Calculated properties

* Rh3 Ta1 [P63/mmc]: r2SCAN volume 14.4 Å³ per atom [measured: Rh3 Ta1 (Pm-3m): volume = 14.38 Å³/atom (diffraction)]
* Cr2ZnC [P63/mmc]: BLYP density of states within about 0.4 eV of the Fermi level 0.871 states/eV per atom
* Pt3 Sr2 Zn6(10-10) [P-62m], d_slab = 6.7 Å: HSE06 (remark: doubtful: it includes the strain energy of another functional's geometry) surface energy 0.90 J/m²
* Al1 Cr1 S4 Zn1 [Imma], Ga_Al, site fraction 1/4: HSE06 substitution energy 1.52 eV
* Be2Cd2Zn3S7 [Cm], In substituting for Cd (site 2 of 2), 1 in 6: optB88-vdW (remark: doubtful: it includes the strain energy of another functional's geometry) substitution energy 1.24 eV
* YZr2Ga, (110) film, about 8 Å thick (on the ordered crystal's own axes), with Ta for the outermost Zr: HSE06 density of states within about 0.2 eV of the Fermi level 0.850 states/eV per atom
* Cr1 Mo1 N4 V2 [P3m1]: PBEsol formation energy -0.97 eV per atom
* In2 Lu2 O1 Sc2 [Fmmm]: r2SCAN density 7.513 g/cm³, mean distance to the nearest neighbour 2.555 Å, mean distance from Lu to its nearest neighbour 2.581 Å